Computed values

PBEsol predicts that NaLi2Sb (Amm2) has a mean electron effective mass of 0.16 m_e.
r2SCAN+D4 predicts that BaLaS2F (P4/nmm, #129) has a calculated smallest direct gap of 0.833 eV.
PET-OMAD-S (machine-learned potential) gives TaVNi6 (Cmmm, #65) (+3% uniaxial strain parallel to [100]) (remark: without LO-TO splitting) a highest zone-center phonon frequency of 274 cm-1.
r²SCAN gives Ti2Pd2LiAg (Amm2) a volume of 16 Å³/atom.
PBEsol predicts that Zr2CuHg (P4/mmm, #123) has an elastic Debye temperature of 236.5 K.
r²SCAN predicts that GeSi3 (I-42d, #122) (+1.5% uniaxial strain parallel to [100]) has a volume of 21 Å³/atom.
r2SCAN+rVV10 gives RhSn2 (I4/mcm, #140) (same cell size and shape as CoSn2) a density of states within about 0.2 eV of the Fermi level of 0.300 states/eV per atom.
HSE06 gives europium dicarbide (I4/mmm, #139) (+3% (001) biaxial strain) a volume of 19 Å³/atom. In the lab, unstrained EuC2 (C2/c) shows a volume of 18.70 Å³/atom (298 K, diffraction).
TPSS gives FeAl (Imma) a density of states within about 0.2 eV of the Fermi level of 0.754 states/eV per atom, a mean Fermi velocity of 3.005 10⁵ m/s, a spin polarisation near the Fermi level of -50.94 % and a largest spin moment on one atom of 2.026 μB. In experiments on FeAl (Pm-3m), the ordered moment is 0 μB (for Fe).
PBEsol gives Mg3PtCu2 (P4/mmm, #123) a resistivity times mean free path, ρλ (along c) of 11.21 10⁻¹⁶ Ω m².
PBEsol gives SrHfO3 (C2/m) a mean electronic relative permittivity of 3.956 and a long-wavelength refractive index (mean over directions) of 1.989.
QSGW gives zinc(II) oxide (P3m1, #156) a calculated band gap of 3.8 eV. Measurements on ZnO (P63mc) find a band gap of 3.2 eV (300 K).
r²SCAN gives GaSi5 (P-6m2) a density of 4.014 g/cm³, a mean distance to the nearest neighbour of 2.693 Å, a lattice constant a of 2.704 Å, a lattice constant c of 13.73 Å and a mean distance from the Si site to its 12 nearest neighbours of 2.722 Å.
HSE06 predicts that Ca4CdAs (P4/mmm) (remark: doubtful: it includes the strain energy of another functional's geometry) has a formation energy of -0.6 eV/atom.
LDA+SOC predicts that PdCu7 (Fm-3m, #225) has a density of states within about 0.2 eV of the Fermi level of 0.286 states/eV per atom.
r²SCAN gives V3S5Se (Cm, #8) a calculated band gap of 0.0 eV.
PBEsol predicts that ScAl3N4 (Amm2, #38) (+2% (010) biaxial strain) has a calculated smallest direct gap of 3.105 eV.
rVV10 predicts that Zr3Te4Se2 (Cm, #8) has a volume of 30 Å³/atom.
r2SCAN+D3(BJ) predicts that Ga2TeS (P63mc, #186) (under an applied pressure of 2 GPa) has a calculated smallest direct gap of 0.986 eV.
HISS predicts that Ti2Co3NiAl6 (I4mm, #107) has a calculated band gap of 0.0 eV.
r²SCAN predicts that HgPbSe2 (Pmc21) has a formation energy of -0.4 eV/atom.
PET-OMat-S (machine-learned potential) predicts that PdCo8 (I4/mmm) has an elastic constant C44 of 127.4 GPa, a Poisson's ratio (Hill average) of 0.282, a longitudinal speed of sound in a polycrystal of 5.580 km/s, a transverse speed of sound in a polycrystal of 3.075 km/s and an elastic Debye temperature of 453.1 K.
HSE06 predicts that Zr2AuCd (P4mm, #99) has a density of states within about 0.2 eV of the Fermi level of 0.239 states/eV per atom and a mean Fermi velocity of 6.790 10⁵ m/s.
LDA gives rubidium dibromoiodide (P63/mmc, #194) a calculated smallest direct gap of 1.727 eV.
MVS predicts that Ca3PtO4 (I4/mmm, #139) (remark: doubtful) has a hole mass (harmonic mean over directions) of 1.935 m_e.
AFQMC predicts that Ba2MgH6 (Fm-3m, #225) has a cohesive energy of 2.707 eV/atom.
PBEsol predicts that Cs2PoBr5Cl (I4mm) has a transverse speed of sound in a polycrystal of 1.139 km/s and an elastic Debye temperature of 114.2 K.
PET-OMAD-S (machine-learned potential) predicts that Cd4S3Te (Cm) (-1% uniaxial strain along [100]) has a volume of 27 Å³/atom.
r2SCAN0 gives Zn6SeTe5 (P3m1) a volume of 28 Å³/atom.
PBEsol gives CoNiCuAl3 (P3m1) a volume of 12 Å³/atom.
AM05 gives HfTi2FeOs2Al6 (Imm2) a formation energy of -0.5 eV/atom.
PBEsol gives Rb3KSe2 (P-4m2) (remark: without LO-TO splitting) a highest zone-center phonon frequency of 117 cm-1.